Q: What does r²SCAN+U give for KLa2CuO4 (space group P-3m1)?
A: The incompressibility is 81 GPa.

Task: estimate the r2SCAN meta-GGA result for Ba3BiN4 (space group Immm).
Answer: incompressibility 33 GPa

Q: What does r²SCAN+rVV10 give for C49 TiSi2?
A: The incompressibility is 138 GPa.
As measured, TiSi2 (Fddd) has a bulk modulus of 148.9 GPa (single crystal, Hill average of Nakamura's measured elastic constants).

Q: What does r2SCAN meta-GGA give for Zr2N (space group P42/mnm)?
A: The incompressibility is 184 GPa.

Task: estimate the r²SCAN+rVV10 result for BaSe2 (space group I4/mcm).
Answer: incompressibility 42 GPa

Task: estimate the r²SCAN+U result for perovskite CaMoO3.
Answer: incompressibility 178 GPa

Task: estimate the r²SCAN+rVV10 result for Zr2TiS3Cl3 (space group P-1).
Answer: incompressibility 36 GPa

Task: estimate the r2SCAN meta-GGA result for PtZn3 (space group Pm-3m).
Answer: incompressibility 149 GPa